First-principles data

Mg3TaO5 in I-4m2, #119 by r²SCAN -> V/N 11.7 A^3/atom
Li3FeO4 in P2/c, #13 by r²SCAN+U -> V/N 8.2 A^3/atom
holmium oxychloride (HoOCl) in R-3m, #166 by r²SCAN+rVV10 -> V/N 18.8 A^3/atom [lab value: HoOCl (P4/nmm): volume 16.68 Å³/atom (diffraction)]
K2ReCl2F4 in P21, #4 by r²SCAN -> V/N 22.4 A^3/atom
Pt2HfAl in Fm-3m, #225 by r²SCAN -> V/N 16.5 A^3/atom
Ge3S5 in C2221, #20 by r²SCAN+rVV10 -> V/N 23.5 A^3/atom
W2S3 in P21/m, #11, treated as non-magnetic by r²SCAN+rVV10 -> V/N 16.4 A^3/atom
RuCu3Si3 in P21/m, #11 by r²SCAN -> V/N 12.8 A^3/atom
Ba3Sr2La10Al6Mo4O35 in Immm, #71 by r²SCAN -> V/N 13.0 A^3/atom
NiMo6Te6 in C2/m, #12 by r²SCAN+rVV10 -> V/N 24.4 A^3/atom
NaSmUO5 in P-1, #2 by r²SCAN -> V/N 14.8 A^3/atom
Cu2VO5 in P-1, #2 by r²SCAN -> V/N 11.0 A^3/atom
Ag2Zn2O5 in P1, #1 by r²SCAN -> V/N 13.2 A^3/atom
CdAl3Sb5 in P1, #1 by r²SCAN+rVV10 -> V/N 27.0 A^3/atom
SrTi3O4 in Cmcm, #63 by r²SCAN+U -> V/N 13.5 A^3/atom
CuAl2SiTe6 in P2/m, #10 by r²SCAN+rVV10 -> V/N 30.2 A^3/atom
Ta2RuAu in Pmm2, #25 by r²SCAN -> V/N 16.7 A^3/atom
PO2 in Cmce, #64 by r²SCAN+rVV10 -> V/N 11.5 A^3/atom
MgWMo2Se6 in Imm2, #44 by r²SCAN+rVV10 -> V/N 20.4 A^3/atom
LiPt2H7 in I4/mmm, #139 by r²SCAN -> V/N 9.1 A^3/atom
Cs45Ti3O28 in R3, #146 by r²SCAN+U -> V/N 33.8 A^3/atom
LiTi4V3N8 in R-3m, #166 by r²SCAN -> V/N 9.1 A^3/atom
YNb3C3 in Cm, #8 by GGA-PBEsol -> V/N 13.5 A^3/atom
W3Ni in P21/m, #11 by r²SCAN -> V/N 14.6 A^3/atom
Mn3Ga in Pm-3m, #221 by r²SCAN -> V/N 14.2 A^3/atom
Ti3C in P6322, #182 by r²SCAN -> V/N 14.5 A^3/atom
CuCd4O(OH)3Cl4 in P3m1 by r²SCAN+rVV10 -> V/N 15.3 A^3/atom
Y9ScB14O3 in P3m1, #156 by r²SCAN -> V/N 12.3 A^3/atom
TiIrO4 in P-3m1 by r²SCAN -> V/N 13.8 A^3/atom
CoSnWO6 in P-31c by r²SCAN+U+rVV10 -> V/N 11.1 A^3/atom
ordered MnSb0.5As0.5 in P-6m2, #187 by r²SCAN -> V/N 19.6 A^3/atom
Ag2ZnSnS3 in P1, #1 by r²SCAN+rVV10 -> V/N 21.0 A^3/atom